At the PET-OMAD-S+D3(BJ) (machine-learned potential) level, cubic Ba2HfZrO6 (Fm-3m) (uniaxial [110] strain of -1.5%) shows an energy difference ΔE with respect to the unstrained lattice of 2.400 meV/atom and a σ (uniaxial, tension positive) of -3.632 GPa.

At the GGA-PBE level, orthorhombic Ni5AuSn2 (Amm2) (at the lattice parameters of Cu5AuSn2) shows a DOS within ~0.2 eV of E_F of 0.794 states/eV per atom.

According to r2SCAN meta-GGA, KLi7Fe2O6 (C2/m) has a net magnetic moment μ of 0.00 μ_B/atom.

At the r2SCAN meta-GGA level, hexagonal CuNi (P-6m2) (P = 2.5 GPa) (remark: doubtful) shows a net magnetic moment μ of 0.17 μ_B/atom.

At the PBE+U level, monoclinic KMnCu2F7 (C2/m) shows a formation energy of -2.37 eV atom⁻¹.

According to MS2, zinc-blende InSb (F-43m) has a compression modulus of 43 GPa. In experiments on it, the bulk modulus is 46.7 GPa (298 K, from single-crystal elastic constants).

According to GGA-PBEsol, rhombohedral CeC3O6H3 (R3m) (+2% biaxial strain parallel to (0001), zero out-of-plane strain) (remark: doubtful) has a DOS within ~0.4 eV of E_F of 0.502 states/eV per atom.

At the rigid-ion Morse (force field) level, rhombohedral ordered Mg0.2Zn0.8O (R3m) (P = 10 GPa) shows a volume of 11.1 Å³/atom.

According to GFN1-xTB (tight binding), 2H-SiC (P63mc) (-2.25% uniaxial strain along [11-20], other dimensions held) has an electron effective mass of 0.54 m_e. Measurements on unstrained SiC (phase not stated) find an electron mass of 0.6 m_e (mean value).

At the PET-MAD-S 1.6+D3(BJ) (machine-learned potential) level, monoclinic InSe (+3.6% biaxial strain parallel to (001), zero out-of-plane strain) (remark: doubtful: it relaxed to a cell whose proportions differ from the given one's by over 8%; without LO-TO splitting) shows an ω_max(Γ) of 205 1/cm. Experiment gives unstrained InSe (gamma (layered), R3m) a highest zone-centre phonon of 227 cm⁻¹ (Raman).

According to DFT-LDA, trigonal ordered Mg0.5Zn0.5Se (P3m1) (P3m1 ordered phase, 25% dissimilar pairs) has a D_calc of 4.375 g/cm³, a mean NN distance of 2.458 Å, a unit-cell parameter a of 4.037 Å and a c of 26.64 Å.

At the WC level, monoclinic Mg2InVO6 (Cc) (remark: doubtful) shows a hole effective mass m_h* harmonically averaged over directions of 2.502 m_e.

According to DFT-LDA, tetragonal Sr3Fe2O5Br2 (I4/mmm) (uniaxial [001] strain of +1.5%) has a DOS within ~0.4 eV of E_F of 0.358 states/eV per atom, a spin polarization around the Fermi energy of -25.99 % and a largest atomic spin magnetic moment of 3.187 Bohr magnetons. In the lab, Sr3Fe2O5Br2 (I4/mmm) shows an ordered moment of 4.07 μB (for Fe, at 2 K, by neutron diffraction, on a powder).

According to GFN1-xTB (tight binding), RuCoNi2Si8 (Cmmm) has a VRH shear modulus G of 15.51 GPa, a Young's modulus E in the Hill approximation of 44.67 GPa, a Hill-averaged Poisson ratio of 0.440, a longitudinal sound velocity v_l (polycrystalline) of 5.541 km/s, a speed of sound (shear waves, polycrystal) of 1.818 km/s and a Θ_D (elastic) of 250.9 K.

According to GGA-PBEsol, orthorhombic KLaZr2O6 (Amm2) has a hole effective mass m_h* harmonically averaged over directions of 1.386 m_e.

According to r2SCAN meta-GGA, D03 Fe3Al has a mean magnitude of the group velocity on the Fermi surface of 3.009 10⁵ m/s and a largest atomic spin magnetic moment of 2.574 Bohr magnetons. In experiments on Fe3Al (Fm-3m), the ordered moment is 2.14 μB (D03, for Fe, the other Fe site, not Fe1).